Simulation summary

compound; symmetry; case; method; remark; result; observed
Bi2Te2Se (010) surface; P21/m, #11; 8.7 Å thick film; HISS; -; CBM depth below vacuum 4.70 eV; -
WRh3 (10-11) surface; P63/mmc, #194; 12.7 Å thick film; HSE; -; calculated bandgap 0.00 eV; -
SrGaAlS4; P4/nbm; -; PET-OMat-S (machine-learned potential); -; formation energy from the elements -1.31 eV atom⁻¹; -
V2NAs (11-20) surface; P63/mmc, #194; 7.6 Å thick film; LDA; -; D(E) averaged from about 0.2 eV below to about 0.2 eV above EF 0.783 states/eV per atom; -
YPd4Zn8; C2/m, #12; neutral Zn monovacancy (V_Zn) (site 1 of 4), vs. pure elements, 26 atoms/cell; r²SCAN; -; E_form 0.89 eV; -
fcc La; Fm-3m; -; GGA-PBEsol; -; V/N 33.7 Å³/atom; volume = 37.03 Å³/atom (diffraction)
Sc6Sn2O; Fm-3m; neutral Sc vacancy, 36-atom cell, from the pure elements; r²SCAN+SOC; doubtful: it includes the strain energy of another functional's geometry; E_form 0.72 eV; -
Ta3Ru; P4/mmm, #123; Au dopant on a Ru site (Au_Ru), 1 of 8 replaced; MACE-MPA-0 (machine-learned potential); -; substitution energy E_sub 1.48 eV; -